Calculated properties

Calculations on Ba4H4AtCl3 in I4mm with r2SCAN yield a volume of 25.7 Å³/atom.
With r2SCAN, we obtain for TlIn2H3F6 in C2/m a volume of 19.0 Å³/atom.
Measurements on unstrained PbTe (Fm-3m) find a volume of 33.60 Å³/atom (diffraction). Calculations on rock-salt PbTe in Fm-3m (+0.75% uniaxial strain along [110]) with r²SCAN+SOC yield a volume of 34.8 Å³/atom.
With HSE06, we obtain for Hg2Cd2Se3Te in P-4m2 a volume of 30.7 Å³/atom.
With PBEsol, we obtain for Al5P2AsBi2 in C2 a volume of 24.9 Å³/atom.
Calculations on ordered PbS0.8Te0.2 in R-3m ((11-20)-plane biaxial strain: +1%) with PBEsol yield a volume of 27.4 Å³/atom.
Calculations on ScZnAg2 in P4mm with HSE06 yield a volume of 18.2 Å³/atom.
Calculations on antifluorite Rb2Te in Fm-3m with PBEsol yield a volume of 50.1 Å³/atom.
With MS-PBEl, we obtain for La2Ru2GeSi in P4mm (under 6 GPa) a volume of 20.2 Å³/atom.
With HSEsol, we obtain for TaRh2Al in P4/mmm a volume of 14.0 Å³/atom.
Calculations on LaYO4 in P1 ((010)-plane biaxial strain: +1.5%) with PBEsol0 yield a volume of 14.0 Å³/atom.
With r2SCAN, we obtain for C11b Cr2Al (uniaxially strained by -1% along [100]) a volume of 12.3 Å³/atom.
With r2SCAN, we obtain for Mn5Al in P4/mmm (remark: doubtful) a volume of 13.1 Å³/atom.
Calculations on Cu2ZnSnSe3Te in Cm ((001)-plane biaxial strain: -2.4%) with PET-MAD-S 1.6 (machine-learned potential) yield a volume of 24.0 Å³/atom.
With SG4, we obtain for Be2PbSiP4 in I-4 a volume of 18.2 Å³/atom.
With r²SCAN+D3(BJ)-ATM, we obtain for NaLuO2 in P63/mmc a volume of 13.1 Å³/atom.
Calculations on InGa2Al2N5 in R3m with r2SCAN yield a volume of 11.8 Å³/atom.
With LDA, we obtain for ordered Ta1.5Nb0.5Ni in Fmm2 a volume of 14.9 Å³/atom.
With SCAN+rVV10, we obtain for Ba2SbNbO6 in C2/m a volume of 15.2 Å³/atom.
With LAK, we obtain for MgZr2Rh in P4mm (under 4.5 GPa) a volume of 19.6 Å³/atom.
Measurements on AgCNS (C2/c) at ambient pressure find a volume of 17.71 Å³/atom (diffraction). With PET-MAD-S 1.6+D3(BJ) (machine-learned potential), we obtain for monoclinic AgCNS (under 16 GPa) a volume of 13.0 Å³/atom.
With r2SCAN, we obtain for Sc4TiVCo6 in C2/m (remark: doubtful) a volume of 14.5 Å³/atom.
Calculations on Ta2Sn2S7Se in P3m1 (uniaxially strained by +1.5% along [11-20]) with HSE06+D3(BJ) yield a volume of 20.3 Å³/atom.
Calculations on CuPt-ordered InAlP2 in R3m (at 4 GPa) with PBEsol yield a volume of 21.7 Å³/atom.